Simulation summary

DFT-r2SCAN run on Mo2TaC2N (space group P-3m1) (remark: without LO-TO splitting) finished: highest zone-center phonon = 681 cm-1
GW (G0W0@PBE) run on NaMgAs (space group P4/nmm) finished: theoretical band gap = 1.88 eV
DFT-PBEsol run on rutile HfO₂ finished: volume = 12.3 Å³/atom [observed: HfO2 (P21/c): volume = 11.53 Å³/atom (diffraction)]
HSE06@PBE run on gahnite (ZnAl₂O₄), at 12 GPa finished: theoretical band gap = 6.42 eV
PBEsol on HSE06 bands + SOC run on CuAu-I Ga₀.₅Al₀.₅As finished: hole mobility at 300 K (in the basal plane) = 222.1 cm²/(V s), hole mobility at 300 K (along c) = 227.6 cm²/(V s), hole mobility at 300 K (along the stress) = 227.6 cm²/(V s), hole mobility at 300 K (across the stress, on average) = 222.1 cm²/(V s)
GLLB-SC run on zinc-blende ZnS (space group F-43m), +1.5% uniaxial strain along [111] finished: theoretical band gap = 3.66 eV [observed: unstrained ZnS (β, F-43m): band gap = 3.6 eV (0 K)]
PET-OMAD-S (machine-learned potential) run on GaAl₂PSb₂ (space group P3m1) finished: shear modulus (Hill average) = 29.74 GPa, Young's modulus (Hill average) = 76.16 GPa, elastic constant C11 = 102.2 GPa, elastic constant C12 = 37.77 GPa, elastic constant C13 = 31.61 GPa, elastic constant C33 = 113.8 GPa
revTPSS run on Cd2SSe (space group P-4m2) finished: electron effective mass = 0.10 m_e
DFT-PBEsol run on gamma-TiAl, at 2 GPa finished: bulk modulus = 128 GPa [observed: TiAl (γ, P4/mmm) at ambient pressure: bulk modulus = 110 GPa (298 K)]
DFT-PBEsol run on ordered Cd₀.₅Mg₀.₅S (space group R3m) finished: bulk modulus = 59 GPa
DFT-PBE run on B2 CoAl (space group Pm3̄m), uniaxial strain ε = +1.5% along [110] (remark: doubtful) finished: mean Fermi velocity = 2.793 10⁵ m/s
PBE+D3(BJ)+SOC run on CaF2 (space group Fm-3m) finished: volume = 13.6 Å³/atom [observed: volume = 13.50 Å³/atom (100 K, diffraction)]
PET-OMAD-S (machine-learned potential) run on ordered Rb₀.₅K₀.₅Cl (space group P4/mmm) finished: shear modulus (Hill average) = 8.91 GPa, Young's modulus (Hill average) = 22.67 GPa, highest zone-centre vibration of the computed cell = 140.3 cm⁻¹, energy of mixing from KCl and RbCl in the Fm-3m structure = 8.454 meV/atom, Poisson's ratio (Hill average) = 0.272, longitudinal speed of sound in a polycrystal = 3.396 km/s [observed: Rb0.5K0.5Cl (alloy, rock salt, Fm-3m): shear modulus = 8.34 GPa (300 K, Hill average from single-crystal constants, resonance), Poisson's ratio = 0.288 (300 K, Hill average from single-crystal constants, resonance), longitudinal speed of sound = 3.393 km/s (300 K, Hill average from single-crystal constants, resonance)]
DFT-PBE run on AuSn2 (space group Fm-3m) finished: volume = 26.6 Å³/atom [observed: AuSn2 (Pbca): volume = 23.88 Å³/atom (diffraction)]
PBEsol on HSE06 bands + SOC run on wurtzite MgSe (space group P63mc) finished: electron mobility at 300 K (mean over directions) = 280.6 cm²/(V s), electron mobility at 300 K (in the basal plane) = 293.2 cm²/(V s), electron mobility at 300 K (along c) = 255.3 cm²/(V s), hole mobility at 300 K (mean over directions) = 19.03 cm²/(V s), hole mobility at 300 K (in the basal plane) = 11.75 cm²/(V s), hole mobility at 300 K (along c) = 33.60 cm²/(V s)
DFT-PBEsol run on Cu (space group Fm-3m), -2.4% biaxial strain in the (001) plane, other dimensions held finished: resistivity at 300 K = 1.5 μΩ cm [observed: unstrained Cu (Fm-3m): resistivity = 1.678 μΩ cm (polycrystal, 293 K, handbook value)]